{"formula": "MoS₂ (moly disulfide)", "case": "V_{Mo}⁰ defect in a sheet, under +1.2% of biaxial strain in its plane, 36-atom cell", "xc": "HSE", "remark": "doubtful", "electron affinity [eV]": 5.48}
{"formula": "rhombohedral Al₂LaO₆Y", "sg": "R32, no. 155", "case": "Si_{Al} defect, 1 in 8", "xc": "GGA-PBEsol", "substitution energy [eV]": 3.36}
{"formula": "Janus SSeSn", "sg": "P3m1, no. 156", "case": "two-dimensional structure, 1 layer", "xc": "PBE+D3(BJ)", "E_form [eV/atom]": -0.35}
{"formula": "PtAu2Cu9", "sg": "P-3m1", "case": "(0001) surface, 12.8 Å film", "xc": "GGA-PBEsol", "specific surface energy [J/m2]": 1.46}
{"formula": "WC-type tantalum(IV) carbide", "sg": "P6̄m2, no. 187", "xc": "PET-MAD-S 1.6 (machine-learned potential)", "volume per atom [Å^3/atom]": 11.6, "expt.": "TaC (Fm-3m): volume = 11.04 Å³/atom (diffraction)"}
{"formula": "monoclinic BaCo₃O₆Sr₂", "sg": "C2, no. 5", "xc": "DFT-LDA", "volume per atom [Å^3/atom]": 14.2}
{"formula": "rhombohedral B₄MoW", "sg": "R3m, no. 160", "case": "C_{B} defect (site 3 of 4), 25% C", "xc": "revPBE", "near-Fermi-level density of states (DOS, window half-width ≈ 0.4 eV) [states/eV per atom]": 0.406}
{"formula": "Mo (molybdenum)", "case": "(110) surface plane, 13.4 Å film", "xc": "PW91", "remark": "doubtful: it includes the strain energy of another functional's geometry", "specific surface energy [J/m2]": 2.88, "expt.": "Mo (Im-3m): mean surface energy = 2.6 J/m²"}
{"formula": "Al5GaN6", "sg": "P31m", "xc": "SevenNet-l3i5 (machine-learned potential)", "lowest optical-branch frequency at the BZ center (negative for an imaginary mode) [1/cm]": 200.6}
{"formula": "tetragonal BaO₂Sr", "sg": "P4/mmm, no. 123", "xc": "MACE-MPA-0 (machine-learned potential)", "remark": "doubtful: the cell and its end members may not have kept one structure", "ΔE_mix vs. Fm3̄m BaO and Fm3̄m SrO [meV per atom]": 49.95}
{"formula": "C15 ZrV2", "sg": "Fd-3m", "case": "neutral V-on-Zr antisite, 24-atom cell, V-rich", "xc": "DFT-LDA", "remark": "doubtful: it includes the strain energy of another functional's geometry", "E_form [eV]": 1.13}
{"formula": "1T-stannic selenide", "case": "two-dimensional structure, 5 layers", "xc": "PBE+D3", "electron affinity [eV]": 5.33, "expt.": "SnSe2 (P-3m1): electron affinity = 5.18 eV (n-type)"}
{"formula": "Y3Sc2InN6", "sg": "Cm", "xc": "DFT-LDA", "remark": "doubtful: it includes the strain energy of another functional's geometry", "E_form [eV/atom]": -1.81}
{"formula": "orthorhombic HfNiSi₂", "sg": "Pmn2₁, no. 31", "xc": "SevenNet-l3i5 (machine-learned potential)", "G_VRH [GPa]": 33.21, "Young's modulus E in the Hill approximation [GPa]": 92.81}
{"formula": "rhombohedral CdPbSSe(112̄0) surface", "sg": "R3m, no. 160", "case": "6.3 Å film", "xc": "BLYP", "calculated bandgap energy [eV]": 1.63}
{"formula": "rock-salt lead monotelluride(001) surface", "case": "16.1 Å film", "xc": "HSE", "calculated bandgap energy [eV]": 1.18, "expt.": "bulk PbTe (Fm-3m): band gap = 0.3 eV (approximate)"}
{"formula": "TaWSe4", "sg": "P-6m2", "case": "neutral Se vacancy (next to 3 W), 24-atom cell, from the pure elements", "xc": "GGA-PBE", "remark": "doubtful: it includes the strain energy of another functional's geometry", "E_form [eV]": 3.20}
{"formula": "Tl2Ga2SeTe2S", "sg": "Pm", "xc": "GGA-PBEsol", "E_form [eV/atom]": -0.43}
{"formula": "tetragonal CuTi₂", "sg": "I4/mmm, no. 139", "xc": "MACE-MPA-0 (machine-learned potential)", "E_form [eV/atom]": -0.11, "expt.": "formation enthalpy = -24.6 kJ/mol (calorimetry)"}
{"formula": "monoclinic NiP₂Se₆Sn", "sg": "C2, no. 5", "case": "two-dimensional structure, 2 layers", "xc": "GGA-PBEsol", "work function Φ [eV]": 4.88}
{"formula": "rhombohedral InGaZnO₄ (indium gallium zinc oxide)", "sg": "R3m, no. 160", "xc": "GGA-PBEsol", "cell length a [Å]": 3.312, "cell length c [Å]": 25.74, "density ρ [g/cm^3]": 6.395, "average nearest-neighbor distance ⟨dNN⟩ [Å]": 1.982, "shortest interatomic distance [Å]": 1.912, "expt.": "InGaZnO4 (amorphous): density = 5.9 g/cm³ (film, X-ray reflectivity)"}
{"formula": "rhombohedral CaHfNP(112̄0) surface", "sg": "R3m, no. 160", "case": "3.5 Å film", "xc": "GGA-PBE", "electron affinity [eV]": 2.70}
{"formula": "trigonal AlGa₂P₃(112̄0) surface", "sg": "P3m1, no. 156", "case": "3.8 Å film", "xc": "PW91", "remark": "doubtful: it includes the strain energy of another functional's geometry", "specific surface energy [J/m2]": 0.64}
{"formula": "HfTiVN3", "sg": "P3m1", "case": "(11-20) surface, 9.2 Å film", "xc": "GGA-PBE", "remark": "doubtful", "average nearest-neighbor distance ⟨dNN⟩ [Å]": 2.031, "vertical distance between the film's topmost and bottommost nuclei [Å]": 7.818, "shortest interatomic distance [Å]": 1.885}
{"formula": "cubic Cr (elemental chromium)", "sg": "Im3̄m, no. 229", "xc": "r²SCAN", "remark": "doubtful", "near-Fermi-level density of states (DOS, window half-width ≈ 0.4 eV) [states/eV per atom]": 0.676}
{"formula": "Sb2Te3", "sg": "R-3m", "case": "sheet, 3 layers", "xc": "SevenNet-0+D3(BJ) (machine-learned potential)", "cleaving energy [J/m2]": 0.43}
{"formula": "Fe3Co2Ni", "sg": "Cmmm", "xc": "GGA-PBE", "E_form [eV/atom]": -0.01}
{"formula": "ferroelectric LiTaO3", "sg": "R3c", "xc": "PBE0@PBE", "calculated minimum direct band gap [eV]": 6.408, "expt.": "smallest direct gap = 4.9 eV (298 K)"}
{"formula": "trigonal CdHgSTe(112̄0) surface", "sg": "P3m1, no. 156", "case": "8.7 Å film", "xc": "GGA-PBEsol", "calculated bandgap energy [eV]": 1.05}
{"formula": "monoclinic MgSiO₃ (magnesium metasilicate)", "sg": "C2/m, no. 12", "xc": "GGA-PBE", "mean clamped-ion dielectric constant": 3.189, "expt.": "MgSiO3 (Pbca): electronic permittivity = 2.66 (along c, 60 K, polarised infrared reflectance)"}
{"formula": "orthorhombic BiBrO₂Sr", "sg": "Cmcm, no. 63", "xc": "HSE06+D3(BJ)", "calculated bandgap energy [eV]": 4.24}
{"formula": "NTaZr", "case": "slab model of the (100) surface, about 8 Å thick, with Al for the outermost Zr", "xc": "GGA-PBEsol", "work function Φ [eV]": 4.32}